Simulation summary

| formula | space group | system | lab value | method | mean atomic volume [Å^3/atom] |
|---|---|---|---|---|---|
| TiS | P-62m | - | TiS (R-3m): volume 14.86 Å³/atom (diffraction) | SCAN | 17 |
| tetragonal Rb$_2$CaCl$_2$I$_2$ | I4/mmm, #139 | at 4.5 GPa | - | r²SCAN | 32 |
| tetragonal ZnIn$_2$SnP$_4$ | I-42m, #121 | - | - | GGA-PBEsol | 24 |
| hexagonal Ti$_3$Cu$_4$Sn$_2$ | P-62m, #189 | - | - | MACE-MPA-0 (machine-learned potential) | 16 |